Calculated properties

Within RPBE, Al1 In1 P2 (No. 115) is found to have an electron effective mass of 0.14 m0.

Cu1 Ni1 S2 Se2 (No. 10) (+1.5% uniaxial strain along [001], other dimensions held) was studied in GGA-PBE, where its mean density of states in a window of roughly ±0.2 eV centred on E_F equals 0.585 states/eV per atom.

NaCl-type SrSe was studied in PBE+D3, where its heat of formation equals -2.11 eV atom⁻¹. As measured, it has a formation enthalpy of -385.8 kJ/mol, or -1.999 eV/atom (298 K).

P2 Pt1 (No. 15) was studied in SevenNet-l3i5 (machine-learned potential), where its average volume per atom equals 17.5 A^3/atom. When P2 Pt1 (Pa-3) is measured, the volume is 15.40 Å³/atom (diffraction).

Al1 As1 Ga1 P1 (No. 160) (+1% biaxial strain in the (11-20) plane, other dimensions held) was studied in DFT-LDA, where its computed E_g equals 1.15 eV.

Co3 Ru3 Ta1 Ti1 (No. 99) was studied in DFT-LDA (remark: doubtful: it includes the strain energy of another functional's geometry), where its heat of formation equals -0.22 eV atom⁻¹.

Within HSE06@PBE, Cl6 Cs1 Li4 Rb1 (No. 12) (-1% biaxial strain in the (001) plane) is found to have a computed E_g of 6.47 eV.

Mn (No. 229) was studied in GGA-PBE (remark: not the ground state), where its mean density of states in a window of roughly ±0.2 eV centred on E_F equals 2.045 states/eV per atom, its avg. Fermi velocity v_F equals 2.615 10⁵ m/s, its spin polarization near the Fermi level equals 52.36 %, its Hill-averaged shear modulus G_H equals 54.46 GPa, its isotropic Young's modulus in the Voigt–Reuss–Hill (VRH) scheme equals 151.8 GPa and its single-crystal elastic constant C11 equals 250.9 GPa. In the lab, Mn (I-43m) shows a Young's modulus of 208 GPa. In the lab, Mn (complex cubic, I-43m) shows a shear modulus of 82.6 GPa (polycrystal).

Within GGA-PBE, AlBN2 (R3m) (-0.5% biaxial strain in the (0001) plane) is found to have an E_strain of 0.797 meV/atom and a mean in-plane stress σ_∥ (positive = tensile) of -2.849 GPa.

Within PET-OMAD-S (machine-learned potential), Hf1 Si4 Ti2 Zr1 (No. 47) is found to have a lowest q = 0 optical phonon frequency ν_opt (minus sign if imaginary) of -26.74 cm^-1.

Within r2SCAN+D3(BJ), Cd1 Cl2 (No. 164) is found to have a static dielectric constant of 6.4.

A sheet of S2 V1 was studied in DFT-LDA, where its cell parameter a equals 3.089 Å, its average nearest-neighbor distance ⟨d_NN⟩ equals 2.309 Å, its z_max − z_min of the atomic positions equals 2.934 Å, its shortest center-to-vertex distance in the S coordination polyhedron equals 2.309 Å and its first-shell S bond distance (max.) equals 2.309 Å.

Within GGA-PBE, CuAu-ordered Ga₂AsSb (No. 115) (remark: doubtful) is found to have a ρ of 5.197 g cm⁻³.

marcasite-type RuAs₂ (No. 58) (at 8 GPa) was studied in MACE-MPA-0 (machine-learned potential), where its lowest q = 0 optical phonon frequency ν_opt (minus sign if imaginary) equals 119.1 cm^-1.

Within SevenNet-0 (machine-learned potential), Al2 O6 Sr1 Zr1 (No. 121) is found to have a heat of formation of -3.03 eV atom⁻¹.

Within GGA-PBEsol, CdV2Se4 (Fd-3m) (on the lattice of CdCr2Se4) is found to have a mean density of states in a window of roughly ±0.4 eV centred on E_F of 0.818 states/eV per atom, a spin polarization near the Fermi level of 97.29 % and a largest on-site spin moment of 1.911 μ_B.

Within rev-vdW-DF2, Cl6 Lu1 Y1 (No. 5) (remark: doubtful: the cell may not be fully relaxed; without LO-TO splitting) is found to have a highest-frequency Γ mode without LO–TO splitting of 266 cm^-1.

Br2 Cl3 F3 (No. 8) (-3.6% uniaxial strain along [010]) was studied in DFT-LDA (remark: doubtful: it relaxed to a cell whose proportions differ from the given one's by over 8%), where its computed E_g^dir equals 1.228 eV.

Within GFN1-xTB (tight binding), C1 Ge1 Si2 (No. 160) (+3% uniaxial strain along [0001]) is found to have an average volume per atom of 16.8 A^3/atom.

TaSbO5 (I4mm) was studied in CHGNet 0.3.0 (machine-learned potential), where its bulk modulus equals 115 GPa.

Al2 Ga1 N4 Sc1 (No. 8) (-1.5% uniaxial strain along [010]) was studied in r²SCAN, where its average volume per atom equals 11.6 A^3/atom.

As1 In2 P1 (No. 115) (+3% uniaxial strain along [100], other dimensions held) was studied in GGA-PBE, where its E_strain equals 6.532 meV/atom and its σ_uniaxial (tensile > 0) equals 2.731 GPa.

Within DFT-LDA, Co1 O4 Sr1 Y1 (No. 63) (Amm2 order with 78% unlike pairs) is found to have a mean density of states in a window of roughly ±0.4 eV centred on E_F of 0.431 states/eV per atom, a spin polarization near the Fermi level of -53.79 % and a largest on-site spin moment of 0.808 μ_B.

Within PET-OMAD-S (machine-learned potential), Ga2 In1 P3 (No. 156) (on the lattice of InGa2As3) is found to have a Hill-averaged shear modulus G_H of 34.64 GPa, an isotropic Young's modulus in the Voigt–Reuss–Hill (VRH) scheme of 81.62 GPa, a single-crystal elastic constant C11 of 92.25 GPa, a single-crystal elastic constant C12 of 19.43 GPa, a single-crystal elastic constant C13 of 13.26 GPa and a single-crystal elastic constant C33 of 104.1 GPa.

C2 Er1 V1 (No. 166) was studied in r²SCAN, where its heat of formation equals -0.51 eV atom⁻¹.

Within GGA-PBE, In1 N5 Sc2 Y2 (No. 107) (-2% biaxial strain in the (001) plane) is found to have an E_strain of 10.00 meV/atom and a mean in-plane stress σ_∥ (positive = tensile) of -6.065 GPa.

Within PBE+rVV10L, Hf1 Si4 W1 (No. 38) (on the lattice of TiWSi4) is found to have a mean density of states in a window of roughly ±0.2 eV centred on E_F of 0.423 states/eV per atom.

Au7 Ge1 Si1 (No. 156) was studied in PW91 (remark: doubtful: it includes the strain energy of another functional's geometry), where its heat of formation equals 0.09 eV atom⁻¹.

Al1 La2 O6 Sc1 (No. 87) (+2% uniaxial strain along [100], other dimensions held) was studied in MACE-MPA-0 (machine-learned potential), where its E_strain equals 4.115 meV/atom and its σ_uniaxial (tensile > 0) equals 5.282 GPa.

A sheet of MoSSe was studied in r²SCAN (remark: doubtful), where its vacuum work function equals 5.22 eV.

In2AlSb2As (P3m1) (+2.4% biaxial strain in the (0001) plane, other dimensions held) was studied in GGA-PBEsol, where its lowest q = 0 optical phonon frequency ν_opt (minus sign if imaginary) equals 33.90 cm^-1.

Within GGA-PBEsol, PtPdSi2 (P21/m) (-3% biaxial strain in the (001) plane) is found to have a mean density of states in a window of roughly ±0.2 eV centred on E_F of 0.260 states/eV per atom, an E_strain of 23.25 meV/atom and a mean in-plane stress σ_∥ (positive = tensile) of -8.692 GPa.